We ran GGA-PBE on orthorhombic Nb2CN (Imma, #74) (-1% uniaxial strain along [100]) and found that its volume is 11.0 Å³ per atom. We ran PET-MAD-S 1.6 (machine-learned potential) on LuRuB (P-62m) and found that its formation energy is -0.52 eV per atom. When cubic aluminum indium phosphide (Al3InP4) (P-43m, #215) is calculated with B3LYP, the theoretical smallest direct gap is 3.153 eV. When CrN (I4/mmm) is calculated with MACE-MPA-0 (machine-learned potential), the bulk modulus is 146 GPa. In the lab, CrN (Pnma) shows a bulk modulus of 262 GPa (powder, 295 K, synchrotron XRD in a diamond-anvil cell).